Computed values

Task: estimate the rev-vdW-DF2 result for ZrPt4S7Se3 (P3m1) (+0.8% biaxial strain in the (0001) plane).
Answer: N(E) within ~0.4 eV of EF 0.161 states/eV per atom, energy difference ΔE with respect to the unstrained lattice 1.461 meV/atom and average in-plane stress (σxx + σyy)/2 (tensile > 0) 1.519 GPa

Task: estimate the GGA-PBEsol result for AuIn2 (Pnma) (-3% biaxial strain in the (001) plane, other dimensions held).
Answer: N(E) within ~0.4 eV of EF 0.360 states/eV per atom, energy difference ΔE with respect to the unstrained lattice 22.43 meV/atom and average in-plane stress (σxx + σyy)/2 (tensile > 0) -5.631 GPa

Task: estimate the GGA-PBEsol result for IrCo2 (P-3m1) (+1.6% biaxial strain in the (0001) plane).
Answer: N(E) within ~0.4 eV of EF 1.267 states/eV per atom, largest atomic spin magnetic moment 1.656 μ_B, energy difference ΔE with respect to the unstrained lattice 11.34 meV/atom and average in-plane stress (σxx + σyy)/2 (tensile > 0) 9.469 GPa

Q: What does r²SCAN give for VPd4Au3 (Fmmm) (remark: doubtful: the cells may be in different spin or electronic states, so their differences needn't come from the stated change)?
A: The N(E) within ~0.4 eV of EF is 0.647 states/eV per atom and the largest atomic spin magnetic moment is 1.865 μ_B.

Task: estimate the optB88-vdW result for ferberite (FeWO4) (P2/c) (+0.75% biaxial strain in the (001) plane).
Answer: N(E) within ~0.4 eV of EF 0.502 states/eV per atom, near-EF spin polarization -99.76 %, largest atomic spin magnetic moment 3.566 μ_B, energy difference ΔE with respect to the unstrained lattice 0.944 meV/atom and average in-plane stress (σxx + σyy)/2 (tensile > 0) 2.061 GPa
Measurements on FeWO4 (P2/c) find an ordered moment of 4.75 μB (for Fe, at 30 K, by neutron diffraction, on a powder).

Q: What does rVV10 give for Cu3Ga3Se4Te2 (Cm)?
A: The N(E) within ~0.4 eV of EF is 0.503 states/eV per atom.

Q: What does HSE06 give for V10CuAu (C2/m)?
A: The N(E) within ~0.4 eV of EF is 0.662 states/eV per atom.

Task: estimate the HSE06 result for Ba2SrY3Ag3In3 (Imm2).
Answer: N(E) within ~0.4 eV of EF 0.575 states/eV per atom

Q: What does r²SCAN give for RuCo2Ni2Si10 (R3m) (at 12 GPa)?
A: The N(E) within ~0.4 eV of EF is 0.234 states/eV per atom.

Q: What does mBEEF give for YBa2Ag3O6 (P4/mmm) (remark: doubtful)?
A: The N(E) within ~0.4 eV of EF is 0.109 states/eV per atom.

Task: estimate the SG4 result for Hf3SnSe7Te (P3m1) (+0.8% biaxial strain in the (0001) plane) (remark: doubtful: the average over energy may be far from the value at the Fermi level itself, and can even change the other way).
Answer: N(E) within ~0.4 eV of EF 0.175 states/eV per atom

Task: estimate the r²SCAN result for PbSn2HgSe4 (Imma) (Imma order with 62% unlike pairs) (remark: doubtful).
Answer: N(E) within ~0.4 eV of EF 0.243 states/eV per atom

Task: estimate the GGA-PBEsol result for Mg2GdAu (I4/mmm).
Answer: N(E) within ~0.4 eV of EF 1.274 states/eV per atom, largest atomic spin magnetic moment 6.888 μ_B, Hill shear modulus 28.41 GPa, polycrystalline Young's modulus (Hill) 74.45 GPa, max. Γ phonon freq. (computed cell) 265.5 cm-1 and Voigt-Reuss-Hill Poisson ratio ν_VRH 0.310

Q: What does rev-vdW-DF2 give for Ga5B3N7As (P3m1)?
A: The N(E) within ~0.4 eV of EF is 0.098 states/eV per atom.

Task: estimate the HSE06 result for TiPtS4 (I41md).
Answer: N(E) within ~0.4 eV of EF 0.149 states/eV per atom

Q: What does GGA-PBEsol give for Pb4Zn3Se7 (R3m)?
A: The N(E) within ~0.4 eV of EF is 0.095 states/eV per atom.

Task: estimate the GAM result for SnZnGe2O6 (R3) (R3 order with 100% unlike pairs).
Answer: N(E) within ~0.4 eV of EF 0.131 states/eV per atom

Q: What does r²SCAN give for dicalcium ruthenate (Cmce) (at 4 GPa)?
A: The N(E) within ~0.4 eV of EF is 0.213 states/eV per atom, the near-EF spin polarization is -73.30 % and the largest atomic spin magnetic moment is 1.444 μ_B.
Measurements on Ca2RuO4 (Pbca) find an ordered moment of 1.3 μB (for Ru, by neutron diffraction, on a powder).

Q: What does LDA give for NiIn5 (I4/mcm) (+0.75% biaxial strain in the (001) plane)?
A: The N(E) within ~0.4 eV of EF is 0.359 states/eV per atom.

Task: estimate the HSE06 result for HfTiZr2O2 (P1).
Answer: N(E) within ~0.4 eV of EF 0.247 states/eV per atom

Q: What does r²SCAN give for Ta4CoCu3Al4 (Amm2) (at 5 GPa)?
A: The N(E) within ~0.4 eV of EF is 0.668 states/eV per atom.

Q: What does HSE06+D3(BJ) give for Zr2Pt2Se5Te3 (P3m1) (+2.4% biaxial strain in the (0001) plane, other dimensions held)?
A: The N(E) within ~0.4 eV of EF is 0.231 states/eV per atom.

Task: estimate the r²SCAN result for Sn3Si5C6Ge2 (P3m1) (-0.8% biaxial strain in the (0001) plane).
Answer: N(E) within ~0.4 eV of EF 0.134 states/eV per atom

Q: What does mBEEF give for Cr2OTeBr2 (Pmmn) (at 1 GPa)?
A: The N(E) within ~0.4 eV of EF is 0.324 states/eV per atom, the near-EF spin polarization is 78.96 % and the largest atomic spin magnetic moment is 3.486 μ_B.